Calculated properties

ordered Ba₀.₅Sr₀.₅TiO₃ in Pm, -1.6% biaxial strain in the (100) plane / DFT-PBEsol / volume: 12.2 Å³/atom
B2NP in R3m / DFT-PBE / volume: 8.9 Å³/atom
melonite (NiTe₂), -1% uniaxial strain along [0001] / DFT (LDA) / volume: 21.3 Å³/atom [measured: unstrained NiTe2 (P-3m1): volume 22.94 Å³/atom (diffraction)]
Ca2CuFeO4 in P4/mmm, +2.4% biaxial strain in the (001) plane / PBE+rVV10L / volume: 12.5 Å³/atom